Calculated properties

[r2SCAN] AuCu4Mg3Zn (Fmm2): average volume per atom = 14.7 Å³/atom
[r2SCAN] SrLaCuTe3 (P21/m), (010) surface, 8.7 Å film: E_vac − E_VBM = 4.74 eV
[PBEsol] RuRhFe2P4 (No. 6): theoretical band gap = 0.00 eV
[r2SCAN] VCo4Al5 (No. 123), (110) face, 4.0 Å thin film: work function φ = 4.66 eV
[PBE0] Cs2N3Br (No. 127), V_Cs×, supercell of 24 atoms: theoretical largest energy gap near the Fermi level = 4.982 eV, theoretical E_LUMO − E_HOMO = 0.862 eV, total magnetic moment per cell = 1 μ_B, largest local spin magnetic moment μ_spin = 0.070 μ_B
[PBEsol] Y5SnS4 (No. 87), (100) face, 13.3 Å thin film (remark: doubtful): DOS within ~0.2 eV of EF = 0.457 states/eV per atom
[HISS+SOC] NaSrBi, (10-10)-oriented slab, film thickness ~7 Å, plane indexed on the ordered lattice, Ba replacing the outermost Sr atoms: theoretical band gap = 0.45 eV
[r2SCAN] Sn2Ge3C (No. 156), (11-20) face, 5.9 Å thin film: surface energy per unit area = 0.64 J/m²
[sX-LDA] Rb2MoO2S2 (No. 15), (001) face, 12.7 Å thin film: theoretical band gap = 2.94 eV
[optPBE-vdW] ScPtAl (No. 62), (001) face, 15.0 Å thin film: work function φ = 3.78 eV
[r²SCAN+rVV10] LuNiIn2 (No. 63): average volume per atom = 19.6 Å³/atom
[HSE06] CaIrGa4 (Pmma): theoretical band gap = 0.00 eV
[PBEsol] Au6AgIn2 (P42/mnm), (100) surface, 17.8 Å film: mean distance to the closest neighbouring atom = 2.846 Å, slab thickness d between the centres of the outermost atoms = 16.48 Å, minimum nearest-neighbour distance = 2.757 Å
[PET-OMat-S (machine-learned potential)] SrIr2Zn (No. 166), Fe_Ir, site fraction 1/16: substitution energy = 0.51 eV
[PET-MAD-S 1.6 (machine-learned potential)] AuAg4Ga (No. 38), V_Ag× (site 3 of 4), pure-element reservoirs, 36-atom supercell: energy of formation = 0.62 eV
[PET-OMAD-S (machine-learned potential)] La4YAu5 (No. 123), (110) face, 10.4 Å thin film: surface energy per unit area = 0.70 J/m²
[TM] CuAu-type NbIr, Sb_Ir, site fraction 1/16 (remark: doubtful: it includes the strain energy of another functional's geometry): substitution energy = 0.22 eV
[HSE06] SrAuAg (No. 62), (110) face, 6.0 Å thin film: theoretical band gap = 0.00 eV
[r2SCAN] Cu3Au-type Mn3Pt: unit-cell parameter a = 3.934 Å [experiment: a = 3.833 Å (293 K, X-ray powder diffraction)]
[WC] TaW3Mo8 (No. 71), (001) face, 14.2 Å thin film: work function φ = 3.60 eV
[HSE06] Fr3MnO4 (No. 44), S_O (6-fold site), site fraction 1/16: theoretical largest energy gap near the Fermi level = 2.815 eV, theoretical E_LUMO − E_HOMO = 2.815 eV, total magnetic moment per cell = 8 μ_B, largest local spin magnetic moment μ_spin = 1.666 μ_B
[WC] Na3Ba3SbBi2 (No. 189): theoretical band gap = 0.62 eV
[HSE06] 2H-BaNiO3 (P63/mmc): theoretical largest energy gap near the Fermi level = 3.251 eV, theoretical E_LUMO − E_HOMO = 3.251 eV
[PET-OMat-S (machine-learned potential)] GaAl4AsSb4 (No. 44), (010) face, 10.7 Å thin film: surface energy per unit area = 0.57 J/m²